First-principles data

| Crystal | Space group | Case | Functional | Remark | Result | measured |
|---|---|---|---|---|---|---|
| 2H-BaNiO₃ | - | Ti_Ni defect, 1/6 substitution | DFT-PBEsol | - | ΔE_sub -6.57 eV | - |
| Mn2IrGa | P4/mmm | Ge substituting for Ga, 1 in 8 | DFT-PBEsol | not the ground state | unit cell dimension a 3.664 Å; lattice constant c 3.824 Å; avg. dopant–NN distance (12 neighbors) 2.627 Å; change in cell volume per atom 0.098 % | - |
| (001) NiWO₄ surface | P2₁/c, no. 14 | 5.0 Å thin film | r2SCAN+SOC | - | EA 4.97 eV | - |
| WCu4Al3 | - | (110) film, about 8 Å thick, with Ir for the outermost Al | BEEF-vdW | - | WF 4.99 eV | - |
| MnGa₂O₄ | I4̄, no. 82 | Pb_Ga defect (site 2 of 2), 1/10 substitution | LDA+U | - | theoretical widest gap in the density of states around EF 1.196 eV; theoretical HOMO-LUMO gap 0.386 eV | - |
| MoTlOCl4 | C2 | - | DFT-HSE06 | - | theoretical band-gap energy 1.79 eV | - |
| AlGaPSb | Pm, no. 6 | - | DFT-HSE06 | doubtful: it includes the strain energy of another functional's geometry | energy relative to the composition-weighted average of Ga₂PSb and Al₂PSb in their Pmn21 forms 1.920 meV per atom | - |
| Rh₂Cu₅ | P1̄, no. 2 | Zn_Cu defect (next to 8 Cu and 4 Rh), 1/20 substitution | DFT-PBEsol | - | DOS within ~0.4 eV of EF 0.938 states/eV per atom | - |
| Ta₃W₂Ru | P4/mmm, no. 123 | - | optB88-vdW | - | theoretical band-gap energy 0.00 eV | - |
| Sr₆GeO₈ | Fm3̄m, no. 225 | In_Sr defect, doped with 8.33% indium | OFR2 | doubtful | cell spin magnetic moment 0.111 μ_B; highest spin magnetic moment among all atomic sites 0.036 μ_B | - |
| Np | P4/nmm | (100) surface, 11.4 Å film | MS-B86bl | - | DOS within ~0.2 eV of EF 2.849 states/eV per atom | - |
| (001) YWN₃ surface | Cmcm, no. 63 | 6.0 Å thin film | DFT-HSE06 | - | theoretical band-gap energy 3.10 eV | - |
| NaCaP | F4̄3m, no. 216 | - | r2SCAN+D3(BJ) | - | theoretical direct gap Eg,dir 2.331 eV | - |
| Ta₄PtNi | - | film, in (101) orientation,, approximately 8 Å thick, with Co on the outermost Ni sites | DFT-r2SCAN | - | DOS within ~0.2 eV of EF 0.859 states/eV per atom | - |
| PrMnGe | P4/nmm, no. 129 | - | DFT-PBEsol | - | unit cell dimension a 3.982 Å; lattice constant c 7.134 Å; ρ 7.883 g/cc; average nearest-neighbour interatomic distance 2.628 Å; closest atom–atom distance 2.457 Å | a = 4.182 Å |
| (001) SrCaInN surface | Cmcm, no. 63 | 4.9 Å thin film | DFT-HSE06 | doubtful | EA 2.40 eV | - |